Calculated properties

In$_{2}$GeTe (space group I$\bar{4}$2d) by QSGW → calculated energy band gap 0.61 eV
chalcopyrite zinc germanium phosphide (space group I$\bar{4}$2d) by HSE → calculated energy band gap 1.87 eV [lab value: band gap = 2.0 eV (single crystal, absorption edge and electroreflectance)]
As3Te2S (space group P-3m1) by rVV10 → calculated energy band gap 0.00 eV
Tl$_{2}$SeBr$_{4}$ (space group I4/mmm) by HSEsol → calculated energy band gap 2.21 eV
Zn$_{3}$Ta$_{2}$O$_{8}$ (space group C2/c) by HSE → calculated energy band gap 5.40 eV [lab value: band gap = 4.5 eV (powder, UV-Vis diffuse reflectance)]
ordered In$_{0.5}$Al$_{0.5}$N (space group Pna2$_{1}$) by HSE → calculated energy band gap 2.78 eV [lab value: In0.5Al0.5N (alloy, wurtzite, P63mc): optical gap = 2.56 eV (film, sputtered on sapphire, degenerate n-type 10^20-10^21 cm-3, Burstein-Moss shifted)]
Zn$_{3}$SeS$_{2}$ (space group Cc) by an optimally tuned hybrid with spin-orbit coupling → calculated energy band gap 3.52 eV
MgAl$_{10}$O$_{16}$ (space group R3m) by DD-r2SCANH → calculated energy band gap 8.69 eV